Experiment gives unstrained Li2O (Fm-3m) an electronic permittivity of 2.68 (infrared reflectivity). Experiment gives unstrained Li2O (cubic, Fm-3m) a refractive index of 1.644 (at 589 nm, 298 K). According to r2SCAN+D3(BJ), Li2O (Fm-3m) (+6.75% shear, axes [001] and [110]) has a softest optical mode frequency at q = 0 (negative if unstable) of 428.6 1/cm, a one-third of the trace of the high-frequency dielectric tensor of 2.735 and an orientationally averaged refractive index in the long-wavelength limit of 1.654.

According to PET-OMat-S (machine-learned potential), AgLuSeTe (R-3m) has a polycrystalline shear modulus in the Voigt-Reuss-Hill approximation of 15.88 GPa, a polycrystalline Young's modulus (Hill) of 43.46 GPa, a stiffness matrix element C11 of 72.41 GPa, a stiffness matrix element C12 of 52.41 GPa, a stiffness matrix element C13 of 42.50 GPa and a stiffness matrix element C33 of 76.80 GPa.

According to HSE06+D3(BJ), Pt5S3Se5Te2 (P3m1) (-3% biaxial strain in the (0001) plane) (remark: doubtful: it relaxed to a cell whose proportions differ from the given one's by over 8%) has a V/N of 19.1 A^3/atom.

According to MACE-MPA-0 (machine-learned potential), InBaLiSb2 (I-4m2) has an E_form of -0.65 eV/atom.

At the MACE-MPA-0 (machine-learned potential) level, PbCdTeO6 (P312) (using the CdSnTeO6 cell parameters) shows a softest optical mode frequency at q = 0 (negative if unstable) of 70.73 1/cm.

At the DFT-LDA level, ZrMoS2SeTe (P1) shows a calculated band gap of 0.00 eV.

At the GGA-PBEsol level, BSi2As (I-42d) (pressure: 1.5 GPa) shows a calculated band gap of 0.00 eV.

According to BEEF-vdW, Ga2MoHf3 (P2/m) has a V/N of 18.4 A^3/atom.